Formula  Space group  Case  lab value  Functional  Volume per atom [Å³ per atom]
TiTe2  P63/mmc  -  TiTe2 (P-3m1): volume 26.76 Å³/atom (diffraction)  rVV10  28.0
LaRuGeN  P4/nmm  -  -  PET-OMat-S (machine-learned potential)  17.7
Rb$_2$NaBaF$_6$  Fm-3m  -  -  PBEsol  20.2
Ga4P3As  R3m  -  -  r²SCAN  20.9
In$_2$GaTe$_2$Se  P-3m1  biaxial ε$_∥$ = +1.5%, (11-20) plane  -  LDA  25.9
ordered Mg$_{0.75}$Cd$_{0.25}$Se  P-43m  -  -  r²SCAN  26.8
Pt$_3$In$_2$Te$_2$  R-3m  -  -  PBEsol  20.8
Lu$_2$AsTe  R-3m  -  -  r2SCAN+SOC  25.0